[r²SCAN] BaCaMg (I4mm): mean atomic volume = 42.3 Å³/atom
[r²SCAN] Ga2AlBN4 (R3m) (remark: without LO-TO splitting): highest Γ-point phonon frequency = 1133 cm-1
[HSE] Si4C3Ge (I-42m), at a pressure of 5 GPa: volume change = -2.690 %
[LDA] NaMnCl3 (R-3): max. atomic spin moment ms = 4.603 μB
[r²SCAN] SrMg2ZnGa (I4mm): mean atomic volume = 24.1 Å³/atom
[HSE12] HgIn2Te2Se2 (P2): polycrystalline P-wave velocity = 2.933 km/s, polycrystalline transverse sound velocity = 1.631 km/s, ΘD (elastic) = 169.1 K
[GGA-PBEsol] ZnSbTe (Pmn21): lowest q = 0 optical phonon frequency ν_opt (minus sign if imaginary) = 31.73 cm-1
[r²SCAN] CsRbZnSe (F-43m) (remark: doubtful: two programs disagree under PBEsol): lowest q = 0 optical phonon frequency ν_opt (minus sign if imaginary) = 47.64 cm-1
[HSE] Mg5Si (P-62m): calculated energy gap = 0.00 eV
[HSE] AuSnAs (P3m1): mean density of states in a window of roughly ±0.2 eV centred on EF = 0.418 states/eV per atom
[r²SCAN] Ta7Cr (Cmmm): lowest q = 0 optical phonon frequency ν_opt (minus sign if imaginary) = 86.26 cm-1
[HSE12] monoclinic HfO2 (P21/c), uniaxial strain ε = +2% along [001]: calculated direct gap Eg,dir = 6.269 eV [experiment: unstrained HfO2 (monoclinic, P21/c): smallest direct gap = 5.61 eV (powder, 300 K, diffuse reflectance)]